Simulation summary

r2SCAN predicts that FeCoB (Ima2) has an E<sub>form</sub> of -0.23 eV atom⁻¹.
r²SCAN+rVV10 gives AlS (R3m) a total magnetic moment per atom of 0.00 Bohr magnetons per atom.
the RPA on the bulk modulus (on r²SCAN's orbitals) predicts that BaZnO<sub>2</sub> (P3<sub>1</sub>21) has a bulk modulus in the random-phase approximation of 96 GPa.
r2SCAN predicts that A15-type V<sub>3</sub>Ge(2 1 1) surface has an E<sub>vac</sub> − E<sub>F</sub> of 3.99 eV.
r2SCAN predicts that Fe<sub>3</sub>GaSi<sub>2</sub> (P2<sub>1</sub>2<sub>1</sub>2<sub>1</sub>) has a mass density of 6.98 g/cm^3, a formation energy with respect to competing phases of 69 meV atom⁻¹, an E<sub>coh</sub> of 4.52 eV atom⁻¹ and a N(E<sub>F</sub>) of 0.47 per eV per atom.
r2SCAN predicts that the (001) surface of TaW3 (Immm) has a surface formation energy of 3.37 J/m².
r2SCAN gives ordered Zr<sub>0.25</sub>Ti<sub>0.75</sub>N (Cmmm) a mass density of 5.94 g/cm^3, a formation energy with respect to competing phases of 53 meV atom⁻¹, an E<sub>coh</sub> of 6.75 eV atom⁻¹ and a N(E<sub>F</sub>) of 0.42 per eV per atom.
r²SCAN+rVV10 predicts that Cu<sub>2</sub>SiSe<sub>3</sub> (Cc) has an E<sub>form</sub> of -0.34 eV atom⁻¹.
HSE06 gives MgPtO<sub>3</sub> (R-3) a theoretical lowest direct bandgap of 3.95 eV and a theoretical E<sub>gap</sub> with SO coupling of 3.84 eV.
When K2Te (Fm-3m) is measured, the volume is 45.15 Å³/atom (diffraction). r2SCAN gives antifluorite K<sub>2</sub>Te an atomic volume of 45.6 Å^3/atom.
r2SCAN gives Fe<sub>2</sub>Ge<sub>3</sub> (R-3c) an E<sub>form</sub> of 0.20 eV atom⁻¹.
r²SCAN+U gives Ba<sub>4</sub>Ti<sub>11</sub>O<sub>26</sub>(0 1 0) surface (P1) a surface formation energy of 0.75 J/m².
r²SCAN+rVV10 gives MnSb2F12 (P-1) an E<sub>form</sub> of -2.60 eV atom⁻¹.
r2SCAN gives Sr<sub>2</sub>NbO<sub>4</sub>(0 0 1) surface (I4/mmm) a surface formation energy of 0.87 J/m².
r2SCAN gives SrGa<sub>12</sub>O<sub>19</sub> (P6<sub>3</sub>mc) a K<sub>0</sub> of 188 GPa.
r²SCAN with the coupling to phonons predicts that TbPtIn<sub>5</sub> (P4/mmm) has an electronic heat capacity coefficient γ<sub>el</sub> (r2SCAN functional) of 8.40 mJ/(mol K²).